Crystal	Symmetry	Case	Functional	Remark	Result	lab value
orthorhombic AlIn2P3(010) surface	Imm2, orthorhombic	thickness t = 6.1 Å	HSE06@PBE	-	ionization potential 5.66 eV	-
orthorhombic cobalt monoboride(001) surface	Pnma, orthorhombic	thickness t = 3.9 Å	DFT-PBEsol	-	average distance from each atom to its closest neighbor 1.861 Å; slab thickness between the outermost nuclei 2.669 Å; closest atom–atom distance 1.739 Å	-
In2CO	P3m1	-	DFT-PBE	without LO-TO splitting	highest phonon wavenumber at q = 0 (without LO–TO splitting) 508 cm⁻¹	-
L12 InAg3	Pm-3m, cubic	V_{In} (q = 0) center, 32-atom supercell, In-rich conditions	DFT-PBEsol	doubtful: it includes the strain energy of another functional's geometry	ΔE_f 0.76 eV	-
RuFe2Ni	P4/mmm	(110) surface, 6.3 Å film	DFT-PBE	-	surface energy per unit area 2.10 J m-2	-
TlVO3	Pbcm	(010) surface, 5.5 Å film	PET-MAD-S 1.6 (machine-learned potential)	-	surface energy per unit area 0.25 J m-2	-
monoclinic Cd2Zn2S3Se	Cm, monoclinic	-	PW91	doubtful: it includes the strain energy of another functional's geometry	ΔE_f -0.70 eV per atom	-
beta-CdH2O2	-	-	r2SCAN+rVV10	-	volume 9.7 Å^3/atom	CdH2O2 (Cm): volume 9.85 Å³/atom (diffraction)
orthorhombic Pb3SSe2(100) surface	Immm, orthorhombic	thickness t = 4.3 Å	DFT-PBEsol	-	ionization potential 4.81 eV	-
cubic AlZr3(111) surface	Pm-3m, cubic	thickness t = 10.0 Å	EAM (force field)	-	surface energy per unit area 1.19 J m-2	-
tetragonal InHg2	I4/mmm, tetragonal	-	DFT-PBEsol	-	volume 24.1 Å^3/atom	-
trigonal InAl3N2As2	P3m1, trigonal	-	MACE-MPA-0 (machine-learned potential)	-	θ_D from the mean sound velocity 332.1 K	-
orthorhombic WTi(100) surface	Cmmm, orthorhombic	thickness t = 11.0 Å	DFT-PBEsol	-	density of states within about 0.2 eV of the Fermi energy 1.291 states/eV per atom	-
monoclinic TeCrO6	Pm, monoclinic	two-dimensional crystal, 1L nanosheet	DFT-HSE06	doubtful	ionization potential 9.12 eV	-
cubic carbon	Fd-3m, cubic	-	AM05	-	volume 5.6 Å^3/atom	volume 5.67 Å³/atom (323 K, diffraction)
triclinic NiCo4Si10	P-1, triclinic	V_{Si} (q = 0) center (site 5 of 5), calculated in a cell of 30 atoms	DFT-PBE	-	mean outward displacement of first-shell atoms from the defect site -0.110 Å; maximum host-atom displacement Δr_max 0.166 Å	-
2H-tungsten ditelluride	-	-	rev-vdW-DF2	doubtful	harmonic mean of the directional hole effective masses 0.479 m0	-
monoclinic MoTaS4	Pm, monoclinic	two-dimensional crystal, 1L nanosheet	PBE+D3(BJ)	-	average distance from each atom to its closest neighbor 2.426 Å; thickness between the outermost atoms 3.131 Å; length of lattice vector a 3.246 Å; unit-cell parameter b 5.627 Å	-
orthorhombic Mo3WSe4Te4	Imm2, orthorhombic	F_{i} (q = 0) center, 24-atom cell, chemical potentials of the pure elements	r2SCAN+rVV10	doubtful: it includes the strain energy of another functional's geometry	ΔE_f 0.02 eV	-
orthorhombic titanium orthosilicate(010) surface	Cmmm, orthorhombic	thickness t = 9.4 Å	DFT-r2SCAN	-	surface energy per unit area 1.42 J m-2	-
rhombohedral GaInLi3	R3m, rhombohedral	-	RPBE	-	lowest ω_opt(Γ) (< 0 if imaginary) 104.2 cm⁻¹	-
tetragonal Ni2CaAs2	I4/mmm, tetragonal	-	DFT (LDA)	-	volume 15.5 Å^3/atom	-
hexagonal CuTi(11-20) surface	P-6m2, hexagonal	thickness t = 4.1 Å	PET-MAD-S 1.6 (machine-learned potential)	-	surface energy per unit area 1.80 J m-2	-
aluminum nitride	-	two-dimensional crystal	DFT-r2SCAN	-	electron affinity 2.09 eV	-
tetragonal Al2BP3	I-4m2, tetragonal	V_{B} (q = 0) center, 30-atom cell, chemical potentials of the pure elements	PBE+D3(BJ)	doubtful: it includes the strain energy of another functional's geometry	ΔE_f 2.41 eV	-
orthorhombic ReMoS2Te2	Imm2, orthorhombic	Bi_{Re} center, substituted fraction x = 1/4	DFT-PBEsol	-	density of states within about 0.4 eV of the Fermi energy 0.437 states/eV per atom	-
zirconium monogermanide	-	(10-10)-oriented film, thickness ~10 Å, Al replacing the outermost Ge atoms	PW91	doubtful	density of states within about 0.2 eV of the Fermi energy 0.746 states/eV per atom	-
cubic CoTi(110) surface	Pm-3m, cubic	thickness t = 10.4 Å	DFT-r2SCAN	doubtful	density of states within about 0.2 eV of the Fermi energy 0.603 states/eV per atom; spin polarisation in the vicinity of the Fermi level 35.81 %; largest single-site spin moment (m_max) 1.257 μB	-
rock-salt barium telluride(110) surface	-	thickness t = 7.5 Å	DFT-PBE	-	computed smallest direct gap 0.895 eV	-
Au2O3	Fdd2	(010) surface, 12.8 Å film	DFT-r2SCAN	-	surface energy per unit area 1.42 J m-2	-
monoclinic AlSc4YN6	C2/m, monoclinic	-	DFT-r2SCAN	-	CBM effective mass 0.30 m0	-
trigonal ordered In0.75Al0.25P(11-20) surface	P3m1, trigonal	thickness t = 6.1 Å	DFT-PBEsol	-	electron affinity 4.38 eV	-